DFT results

Formula, Space group, System, Functional, Remark, Volume [Å^3/atom], experiment
SnCuAg2, "P-6m2, No. 187", at 4 GPa, DFT-PBEsol, -, 16.7, -
AlInSe3, "R-3, No. 148", -, SevenNet-0 (machine-learned potential), -, 23.9, -
HfNbW2Mo2, Imm2, -, DFT-r2SCAN, -, 17.7, -
Se, P3121, +1.5% biaxial strain in the (0001) plane, r2SCAN+rVV10, -, 27.5, unstrained Se (P3121): volume 27.26 Å³/atom (diffraction)
rock-salt AlN, -, -, PBE+D2, -, 8.3, AlN (P63mc): volume 10.43 Å³/atom (diffraction)
Mg5ZnO6, P-6m2, -, CHGNet 0.3.0 (machine-learned potential), -, 11.5, -
Al2NAs, "P3m1, No. 156", -, PBE+D3(BJ), doubtful: it relaxed to a cell whose proportions differ from the given one's by over 8%, 14.2, -
Sn2CdMgO6, "R3, No. 146", +0.5% biaxial strain in the (0001) plane, DFT-PBEsol, -, 12.2, -